Simulation summary

Ca2MoO5 in C2 by HSE06 (remark: without LO-TO splitting) -> highest zone-center phonon frequency 855 cm-1
MoSSe in Cm, +1.5% biaxial strain in the (100) plane by CHGNet 0.3.0+D3(BJ) (machine-learned potential) (remark: without LO-TO splitting) -> highest zone-center phonon frequency 389 cm-1; vs observed: MoSSe (Janus 2H-type monolayer, P3m1): highest zone-centre phonon = 441 cm⁻¹ (monolayer, 298 K, Raman)
Cs2CdCl2Br2 in I4/mmm by r²SCAN+D3(BJ)-ATM (remark: without LO-TO splitting) -> highest zone-center phonon frequency 219 cm-1
Sc3Si in P63/mmc by HSE06 (remark: without LO-TO splitting) -> highest zone-center phonon frequency 302 cm-1
Ga2AlN3 in P63mc by PBEsol (remark: without LO-TO splitting) -> highest zone-center phonon frequency 801 cm-1
hexagonal tungsten carbide in P-6m2, +2.4% uniaxial strain along [0001] by SevenNet-0 (machine-learned potential) (remark: without LO-TO splitting) -> highest zone-center phonon frequency 437 cm-1
Fe2As2O7 in C2/m by PET-OMat-S (machine-learned potential) (remark: doubtful: it relaxed to a cell whose proportions differ from the given one's by over 8%; without LO-TO splitting) -> highest zone-center phonon frequency 931 cm-1
Ti2Zn2NiCuAl2 in P-4m2 by SevenNet-l3i5 (machine-learned potential) (remark: without LO-TO splitting) -> highest zone-center phonon frequency 309 cm-1